Computed values

Calculations on cubic GaPdZr6 (Pm-3) with LAK yield a density of states within about 0.2 eV of the Fermi level of 1.116 states/eV per atom.
With HLE17, we obtain for monoclinic RuRbTe2 (C2/c) (at 1.5 GPa) a density of states within about 0.2 eV of the Fermi level of 0.675 states/eV per atom.
With r2SCAN, we obtain for tetragonal Ni3CoGe2 (P4mm) (on the lattice of PtNi3Ge2) (remark: doubtful: the cells may be in different spin or electronic states, so their differences needn't come from the stated change) a density of states within about 0.2 eV of the Fermi level of 0.267 states/eV per atom.
Calculations on tetragonal Mn2B (I4/mcm) (-1.5% uniaxial strain along [100]) with WC yield a density of states within about 0.2 eV of the Fermi level of 0.828 states/eV per atom.
With r2SCAN, we obtain for tetragonal Fe5ZrNb4 (P4/mmm) (at 6 GPa) a density of states within about 0.2 eV of the Fermi level of 0.766 states/eV per atom, a spin polarisation near the Fermi level of 43.29 %, a shear modulus (Hill average) of 67.51 GPa, a Young's modulus (Hill average) of 180.7 GPa, an elastic constant C11 of 292.4 GPa and an elastic constant C12 of 134.7 GPa.
Calculations on monoclinic ordered Hf2.5Zr0.5O (C2) with r2SCAN yield a density of states within about 0.2 eV of the Fermi level of 0.288 states/eV per atom.
Calculations on rhombohedral TiMoCSi (R3m) (at 1.5 GPa) with r2SCAN yield a density of states within about 0.2 eV of the Fermi level of 0.738 states/eV per atom and a mean Fermi velocity of 3.546 10⁵ m/s.
Calculations on monoclinic PtNbS2Se2 (Cm) with BEEF-vdW yield a density of states within about 0.2 eV of the Fermi level of 0.575 states/eV per atom.
Calculations on trigonal IrLaSbO6 (P312) (-4.5% biaxial strain in the (0001) plane) with vdW-DF2 yield a density of states within about 0.2 eV of the Fermi level of 0.586 states/eV per atom, a spin polarisation near the Fermi level of -83.94 % and a largest spin moment on one atom of 0.585 μB.
Calculations on Pb3Ge5 (R3m) with r2SCAN yield a density of states within about 0.2 eV of the Fermi level of 0.351 states/eV per atom.
With PBEsol, we obtain for LaBiS (P4/nmm) (remark: doubtful: the k-mesh, or the interpolation on it, may be too coarse) a density of states within about 0.2 eV of the Fermi level of 0.110 states/eV per atom.
Calculations on Hf2NbSi2Ge (Cmmm) (on the lattice of Hf2VSi2Ge) with HLE17 (remark: doubtful) yield a density of states within about 0.2 eV of the Fermi level of 0.487 states/eV per atom.
With AM05, we obtain for tetragonal In3Rh2Ru (P4/mmm) a density of states within about 0.2 eV of the Fermi level of 0.371 states/eV per atom.
Calculations on fct PtCo (+1% uniaxial strain along [001]) with PBEsol+SOC yield a density of states within about 0.2 eV of the Fermi level of 1.117 states/eV per atom, a largest spin moment on one atom of 1.780 μB and a largest orbital moment on one atom, in size of 0.092 μB. In the lab, PtCo (P4/mmm) shows an ordered moment of 1.7 μB (for Co, on a powder).
Calculations on Al2Mo5 (C2/m) with HSE06 yield a density of states within about 0.2 eV of the Fermi level of 0.492 states/eV per atom.
Calculations on Au2CoSn (F-43m) with HSEsol yield a density of states within about 0.2 eV of the Fermi level of 0.205 states/eV per atom, a spin polarisation near the Fermi level of -13.59 % and a largest spin moment on one atom of 1.974 μB.